First-principles data

| crystal | symmetry | system | theory | remark | result | lab value |
|---|---|---|---|---|---|---|
| triclinic PbC2O4 | P-1 | 2D sheet, 1 layer | DFT-LDA | - | ionization potential 6.27 eV | - |
| trigonal SnSi3 (11-20) surface | P3m1 | 6.0 Å film, hydrogen-capped | r2SCAN meta-GGA | - | surface energy relative to the bulk and H2 molecules 0.121 J/m² | - |
| Si-III (110) surface | - | 7.1 Å film, hydrogen-capped | GGA-PBE | - | calculated smallest direct gap 1.123 eV | bulk Si (Ia-3): band gap 0.03 eV (far-infrared transmission) |
| triclinic Ge2SiCN4O2 | P1 | - | GGA-PBEsol | - | mean distance from C to its 4 nearest neighbours 1.460 Å | - |
| orthorhombic InAlAsSb | Pmm2 | neutral In_Al center, 32-atom cell | GGA-PBE | - | calculated gap between filled and empty levels 0.026 eV | - |
| Pt2Ni3 | - | film, in (100) orientation,, about 8 Å thick ({211} on the underlying cubic axes) | DFT-LDA | - | work function 5.54 eV | - |
| C15 TaV2 | Fd-3m | neutral H_i center, 24-atom cell, V-rich | GGA-PBEsol | - | formation energy -0.81 eV | - |
| rhombohedral Zr4CN3 (11-20) surface | R-3m | 8.2 Å film | GGA-PBE | - | surface energy 2.74 J/m² | - |
| HfZrSi2O8 | I-4 | - | GGA-PBE | - | density 6.271 g/cm³; mean distance to the nearest neighbour 1.746 Å; lattice constant a 4.763 Å; lattice constant c 10.60 Å; mean distance from Si to its 4 nearest neighbours 1.665 Å | - |
| rhombohedral TiCrC2 (11-20) surface | R-3m | 7.3 Å film | DFT-LDA | doubtful: it includes the strain energy of another functional's geometry | surface energy 3.37 J/m² | - |
| tetragonal Li3AgCl3Br (100) surface | I4mm | 7.8 Å film | HSE03 | - | calculated band gap 4.04 eV | - |
| hexagonal MgSnN2 (11-20) surface | P-6m2 | 5.6 Å film | GGA-PBE | doubtful | density of states within about 0.2 eV of the Fermi level 0.118 states/eV per atom | - |
| cubic AlIn3N4 | P-43m | - | r2SCAN meta-GGA | - | bulk modulus 156 GPa | - |
| CaIrO3-type NaMgF3 | - | - | PBEsol+D3(BJ) | doubtful | hole mass (harmonic mean over directions) 2.133 m_e | - |
| trigonal Sc2GaN3 (10-10) surface | P-3m1 | 5.4 Å film | SevenNet-0 (machine-learned potential) | - | surface energy 1.73 J/m² | - |
| In | Im-3m | - | PET-OMat-S (machine-learned potential) | - | volume 27.7 Å³ per atom | In (I4/mmm): volume 26.14 Å³/atom (diffraction) |
| tetragonal AuReO4 | I4_1/a | - | GGA-PBEsol | - | mean electron effective mass 0.53 electron masses | - |
| Ti2CN | R-3m | P substituting for C, 1 in 7 | GGA-PBEsol | - | substitution energy 1.61 eV | - |
| 2H-WTe2 | P63/mmc | P substituting for Te, 25% P | rev-vdW-DF2 | - | lattice constant a 3.484 Å; lattice constant c 13.45 Å; mean distance from the doped site to its 3 nearest neighbours 2.423 Å; change in volume per atom -7.543 % | - |
| orthorhombic WP2 (010) surface | Cmc2_1 | 22.4 Å film | GGA-PBEsol | - | density of states within about 0.2 eV of the Fermi level 0.295 states/eV per atom | - |
| AgCuAl2O4 | P-6m2 | (11-20) surface, 4.4 Å film | SevenNet-l3i5 (machine-learned potential) | - | surface energy 1.23 J/m² | - |
| orthorhombic Ta2WMoP4 | Amm2 | neutral C_i center, 24-atom cell | r2SCAN meta-GGA | - | largest shift of a host atom 0.143 Å | - |
| HfO2 | - | film, in (100) orientation,, about 10 Å thick, with S for the outermost O | HSE06@PBE | - | calculated smallest direct gap 3.062 eV | - |
| orthorhombic PtSi | Pnma | - | r2SCAN meta-GGA | - | density of states within about 0.4 eV of the Fermi level 0.216 states/eV per atom | - |
| W3Re | Immm | (010) surface, 8.9 Å film | r2SCAN meta-GGA | - | mean distance to the nearest neighbour 2.667 Å; distance between the film's outermost nuclei 6.632 Å; shortest distance between two atoms 2.610 Å | - |
| rhombohedral Mg3ZnO4 | R-3m | - | DFT-LDA | - | calculated band gap 3.13 eV | - |
| trigonal HfMoCN (11-20) surface | P3m1 | 8.9 Å film | GGA-PBE | - | work function 4.01 eV | - |
| tetragonal Cu2ZnPbS4 | I-4 | neutral V_Cu center (site 1 of 2), 32-atom cell | PBE+D3 | - | density of states within about 0.4 eV of the Fermi level 0.326 states/eV per atom | - |
| TaSnS4 | P2/m | sheet, 2 layers | r2SCAN meta-GGA | - | work function 5.55 eV | - |
| monoclinic In3Al2P4Sb | Cm | - | GGA-PBEsol | - | longitudinal speed of sound in a polycrystal 5.085 km/s; transverse speed of sound in a polycrystal 2.789 km/s; elastic Debye temperature 317.5 K | - |
| hexagonal TaWSe4 | P-6m2 | - | optB88-vdW | - | density of states within about 0.4 eV of the Fermi level 0.365 states/eV per atom | - |
| Sr6GaN5 | P63/mcm | neutral Sr vacancy, 24-atom cell | r2SCAN meta-GGA | - | calculated widest gap near the Fermi level 0.540 eV; calculated gap between filled and empty levels 0.031 eV | - |